Calculated properties

| crystal | symmetry | system | experiment | method | remark | result |
|---|---|---|---|---|---|---|
| ordered BeSn₀.₈₇₅Si₀.₁₂₅As₁.₅P₀.₅(012̄) slab | P1, no. 1 | - | - | DFT-r2SCAN | may be polar | surface energy γ 0.9 J m⁻² |
| PdScSn | P6̄2c, no. 190 | - | - | r2SCAN+rVV10 | - | G-modulus 57 GPa; Young's modulus E 148 GPa |
| CdNbPt₆ | P4/mmm, no. 123 | - | - | DFT-r2SCAN | - | net magnetic moment μ 0.0 μB per atom |
| AsTe₂Ti₂ | R3̄m, no. 166 | compare: mixture | - | DFT (LDA) | - | V_0 (LDA) 21.25 Å^3/atom; E_f (LDA) -0.851 eV atom⁻¹ |
| Fe3Al2Si3 | P-1 | - | volume 12.54 Å³/atom (293 K, diffraction) | DFT-PBEsol | - | average volume per atom 12 Å^3/atom |
| Si₃Ti₄V | P3̄1m, no. 162 | - | - | DFT-r2SCAN | - | ρ 4.59 g/cm³; signed distance to the hull of all other phases (positive above) -2 meV per atom; cohesive energy E_c 5.48 eV atom⁻¹; DOS at the Fermi level 0.61 per eV per atom |
| Al₄FeGe₂Th₂ | I4/mmm, no. 139 | - | - | DFT-r2SCAN | - | highest magnetic moment on any atom 0.60 Bohr magnetons; magnetisation μ_0M 0.00 T; modulus of the electron spin polarization P(E_F) 0.00 %; energetic preference for ferromagnetism over the lowest-lying alternative ordering -7 meV per magnetic atom |
| InS₂Te | R3̄m, no. 166 | - | - | r2SCAN+rVV10 | - | heat of formation -0.4 eV atom⁻¹ |
| Co₃GaMn₂ | Cmmm, no. 65 | - | - | DFT-r2SCAN | - | mean E_vac for a set of vacancies 1.11 eV |
| Cd₄MnS₄Se | I4̄, no. 82 | - | - | DFT-HSE06 | - | calculated direct gap E_g^dir 1.89 eV; calculated electronic band gap E_g with SOC included 1.86 eV |
| K2CuSb | Cmcm | - | - | r2SCAN+rVV10 | - | net magnetic moment μ 0.0 μB per atom |
| Co₃Ga₂Ge₂ | Immm, no. 71 | - | - | r2SCAN+rVV10 | - | net magnetic moment μ 0.2 μB per atom |